Simulation summary

Task: estimate the r2SCAN+D3(BJ) result for LuBr3 (P63/m).
Answer: volume 32.2 Å³/atom

Task: estimate the DSH result for InBiSe2 (indium bismuth selenide) (#160) (remark: doubtful: the k-points may have missed a band edge, or a crossing of bands).
Answer: calculated smallest direct gap 0.597 eV

Q: What does DFT (PBEsol) give for langasite-type Sr3Fe3Si2NbO14 (↑↑↓) (remark: doubtful: differences from other cells or methods may come from unequal k-meshes, smearings or other settings)?
A: The largest spin moment on one atom is 3.520 μB.
As measured, Sr3Fe3Si2NbO14 (P321) has an ordered moment of 3.87 μB (for Fe, 1.8 K, neutron powder diffraction).

Q: What does DFT-LDA give for SrIr3Al2 intermetallic (#191) (remark: doubtful)?
A: The density of states within about 0.2 eV of the Fermi level is 0.506 states/eV per atom.

Q: What does SCAN give for Cs2CoF6 (cesium cobalt fluoride) (#225)?
A: The magnetic moment is 0.56 μB/atom.

Task: estimate the TPSS result for CrMnNi6 intermetallic (#123).
Answer: density of states within about 0.2 eV of the Fermi level 1.092 states/eV per atom, spin polarisation near the Fermi level 19.83 % and largest spin moment on one atom 3.323 μB

Q: What does r2SCAN meta-GGA give for CsRb2TcO4 (cesium rubidium technetium oxide) (#82)?
A: The volume is 22.4 Å³/atom.

Task: estimate the PBE0 result for Sr3HfTiO7 (strontium hafnium titanium oxide) (#107) ((110) biaxial strain, ε = +2.25%).
Answer: calculated smallest direct gap 4.232 eV

Q: What does DFT (PBEsol) give for Al6Se3S2 (#166) (remark: doubtful: it relaxed to a cell whose proportions differ from the given one's by over 8%)?
A: The formation energy is -0.43 eV/atom.

Q: What does EAM (force field) give for Mo4Au intermetallic (#69)?
A: The bulk modulus is 214 GPa.

Q: What does r2SCAN meta-GGA give for Ta3V3N10 (tantalum vanadium nitride) (#38) ((001) biaxial strain, ε = -0.5%)?
A: The longest distance from Ta to its first shell of neighbours is 2.178 Å and the strain normal to the (001) plane is 0.411 %.

Q: What does r2SCAN meta-GGA give for Mn4N (manganese nitride) (#221) (+0.8% [111] uniaxial strain) (remark: doubtful)?
A: The volume is 12.7 Å³/atom.
In the lab, unstrained Mn4N (Pm-3m) shows a volume of 11.57 Å³/atom (diffraction).